{"formula": "Ag2CO3", "sg": "C2/m", "xc": "RPBE", "hole effective mass (harmonic mean over directions) [mₑ]": 1.703}
{"formula": "RuIrCo", "sg": "Imm2", "xc": "PET-OMat-S (machine-learned potential)", "enthalpy of formation [eV atom⁻¹]": 0.0}
{"formula": "CeOS", "sg": "F-43m", "xc": "PBE+D3(BJ)", "hole effective mass (harmonic mean over directions) [mₑ]": 1.222}
{"formula": "YInAl2N4", "sg": "C2/m", "xc": "GGA-PBEsol", "density ρ [g cm⁻³]": 6.009, "avg. NN distance rNN [Å]": 2.121, "lattice parameter a [Å]": 10.46, "cell length b [Å]": 3.140, "unit-cell edge length c [Å]": 5.361, "β (conventional cell) [°]": 99.98}
{"formula": "Pb2GaSbO6", "sg": "P4/mmm", "xc": "GGA-PBE", "cell volume per atom [Å^3/atom]": 13}
{"formula": "CdHgSeTe", "sg": "R3m", "xc": "GGA-PBE", "enthalpy of formation [eV atom⁻¹]": -0.4}
{"formula": "ilmenite-type MnGeO3", "case": "at 20 GPa", "xc": "r²SCAN", "magnetic moment [μB per atom]": 0.0}
{"formula": "Ga5AlAs6", "sg": "C222", "case": "+2% biaxial strain in the (001) plane", "xc": "GGA-PBE", "cell volume per atom [Å^3/atom]": 24}
{"formula": "wurtzite InP", "xc": "GGA-PBEsol", "ΘD (elastic) [K]": 293.5, "measured": "InP (zincblende, F-43m): Debye temperature = 321 K (0 K)"}
{"formula": "KLaRu2O6", "sg": "Amm2", "xc": "GGA-PBEsol", "lattice parameter a [Å]": 7.354, "cell length b [Å]": 3.217, "unit-cell edge length c [Å]": 10.14, "density ρ [g cm⁻³]": 6.589, "avg. NN distance rNN [Å]": 2.075, "smallest first-neighbour distance of ruthenium [Å]": 1.846}
{"formula": "GaBiO3", "sg": "R-3c", "xc": "GGA-PBE", "enthalpy of formation [eV atom⁻¹]": -1.4}
{"formula": "TiGeSi", "sg": "Fdd2", "xc": "GGA-PBE", "density of states N(E) averaged over approximately EF ± 0.2 eV [states/eV per atom]": 0.362}
{"formula": "Bi4O4TeSe", "sg": "Cmmm", "xc": "GGA-PBEsol", "enthalpy of formation [eV atom⁻¹]": -1.0}
{"formula": "ordered Ga0.75Al0.25As", "sg": "Amm2", "case": "at 4 GPa", "xc": "HSE03", "computed bandgap [eV]": 1.5, "measured": "Ga0.75Al0.25As (alloy, F-43m): band gap = 1.81 eV (film, 300 K, direct, reflectivity)"}
{"formula": "Li3SbO4", "sg": "I4/mmm", "xc": "GGA-PBEsol", "lattice parameter a [Å]": 4.138, "unit-cell edge length c [Å]": 8.573, "density ρ [g cm⁻³]": 4.674, "avg. NN distance rNN [Å]": 2.013, "smallest first-neighbour distance of antimony [Å]": 1.912, "largest Sb–ligand distance in the first coordination shell [Å]": 2.069}
{"formula": "TiAlO3", "sg": "R3c", "case": "+3% uniaxial strain along [1-100]", "xc": "GGA-PBEsol", "computed bandgap [eV]": 0.0}
{"formula": "LaBiAl2O6", "sg": "P4_2/mcm", "xc": "r²SCAN", "density ρ [g cm⁻³]": 7.658, "avg. NN distance rNN [Å]": 2.020, "lattice parameter a [Å]": 5.322, "unit-cell edge length c [Å]": 7.622}
{"formula": "PbSbS2Br", "sg": "C2/m", "case": "+2% uniaxial strain along [100], other dimensions held", "xc": "GGA-PBEsol", "avg. NN distance rNN [Å]": 2.720, "smallest first-neighbour distance of lead [Å]": 2.917, "largest Pb–ligand distance in the first coordination shell [Å]": 2.980}
{"formula": "Ti8Si7Ge", "sg": "P2/m", "case": "+2.4% uniaxial strain along [100]", "xc": "vdW-DF-C09", "density of states N(E) averaged over approximately EF ± 0.4 eV [states/eV per atom]": 0.588}
{"formula": "MnFe4Pt2Ni3", "sg": "Pm", "case": "-0.5% uniaxial strain along [010]", "xc": "GGA-PBE", "lattice parameter a [Å]": 6.361, "cell length b [Å]": 2.653, "unit-cell edge length c [Å]": 7.739, "density ρ [g cm⁻³]": 11.12, "avg. NN distance rNN [Å]": 2.527, "smallest first-neighbour distance of nickel [Å]": 2.518}
{"formula": "CuSbS2", "sg": "R3m", "xc": "r²SCAN", "density of states N(E) averaged over approximately EF ± 0.2 eV [states/eV per atom]": 0.547, "avg. Fermi velocity vF [10⁵ m/s]": 4.631}
{"formula": "WPt2S6", "case": "ultrathin sheet", "xc": "r²SCAN", "work function Φ [eV]": 5.1}
{"formula": "PdPt", "sg": "P-3m1", "case": "on the lattice of PdNi", "xc": "GGA-PBE", "avg. NN distance rNN [Å]": 2.619, "mean bond length between the Pt site and its 12 nearest neighbours [Å]": 2.675}
{"formula": "MnS2", "sg": "Pnnm", "case": "+1.5% uniaxial strain along [100]", "xc": "GGA-PBE", "remark": "doubtful", "density of states N(E) averaged over approximately EF ± 0.2 eV [states/eV per atom]": 0.231}
{"formula": "IrCoAl2", "sg": "Fm-3m", "xc": "GGA-PBEsol", "density of states N(E) averaged over approximately EF ± 0.2 eV [states/eV per atom]": 0.387, "avg. Fermi velocity vF [10⁵ m/s]": 3.634}
{"formula": "Mn2PtNiSb2", "sg": "P-62m", "xc": "PET-OMat-S (machine-learned potential)", "lowest optical-branch frequency at the BZ center (negative for an imaginary mode) [1/cm]": -38.22}
{"formula": "NiZnSnO4", "sg": "Imma", "xc": "r²SCAN", "largest local spin magnetic moment μ_spin [μ_B]": 1.670}
{"formula": "In4AlP4As", "sg": "Imm2", "xc": "MACE-MPA-0 (machine-learned potential)", "ΘD (elastic) [K]": 291.9}
{"formula": "Sc2HfGeO7", "sg": "Cm", "case": "at 5 GPa", "xc": "GGA-PBE", "cell volume per atom [Å^3/atom]": 11}
{"formula": "Sb2STe2", "case": "ultrathin sheet, +1.5% biaxial strain in its plane", "xc": "PET-OMat-S+D3(BJ) (machine-learned potential)", "energy relative to the unstrained structure [meV/atom]": 2.896, "avg. in-plane σ2D (tension > 0) [N/m]": 1.013}
{"formula": "cubic GaAs", "xc": "GGA-PBE", "shear modulus (VRH average) [GPa]": 40.60, "aggregate Young's modulus Y (VRH) [GPa]": 99.67, "elastic stiffness constant C11 [GPa]": 99.43, "elastic stiffness constant C12 [GPa]": 41.76, "elastic stiffness constant C44 [GPa]": 51.05, "measured": "shear modulus = 48.8 GPa (zincblende, isotropic polycrystal average), Young's modulus = 119 GPa (single crystal), C11 = 119 GPa (cubic, 298 K), C12 = 56.6 GPa (zincblende), C44 = 59.4 GPa (zinc blende, 300 K)"}
{"formula": "CuGaS2", "sg": "P3m1", "xc": "PET-MAD-S 1.6 (machine-learned potential)", "cell volume per atom [Å^3/atom]": 19, "measured": "CuGaS2 (I-42d): volume = 18.75 Å³/atom (diffraction)"}